CeScO3 (Pnma), pH: 7 by a Pourbaix diagram (r2SCAN, with tabulated energies of ions and oxides) → thermodynamic driving force for aqueous decomposition at pH 7 and a potential of 1.23 V 0.33 eV per atom, proportion of atoms other than O and H forming aqueous or gaseous species at 1.23 V and pH 7 0.0 %, volume ratio of oxygen-containing solid products to the parent phase at pH 7 and 1.23 V 1.1
KTlAlF5 (P-6m2) by r2SCAN meta-GGA → calculated band gap 4.94 eV
FeCrO3 (R-3) by G0W0 from HSE06 → smallest same-spin direct gap from G0W0 on top of HSE06 3.16 eV, splitting between majority- and minority-spin conduction band edges in HSE06-based G0W0 2.12 eV, HSE06+G0W0 band gap 3.11 eV, valence band edge spin splitting (HSE06+G0W0) 0.97 eV [expt.: FeCrO3 (alloy, R-3c): band gap = 1.67 eV (diffuse reflectance at room temperature)]
FeVO4 (I41md), transition: Néel by r2SCAN fit to orders, mean field → molecular-field Néel point (fit to ordered spin states) 417 K
BaPt3B2 (P6/mmm) by r2SCAN meta-GGA → bulk modulus K 180 GPa
TaOCl3 (P42/mnm) by r2SCAN+rVV10 → mean atomic volume 22.6 Å³/atom
Li4SbO5 (P-1) by DFT (PBE) → volumetric mass density 3.96 g/cm³, energy relative to competing phases 79 meV/atom, cohesive energy Ec 4.15 eV per atom, total density of states (TDOS) at EF 0.41 per eV per atom
Ca2PdPt2Be (C2/m) by DFT (PBEsol) → calculated band gap 0.00 eV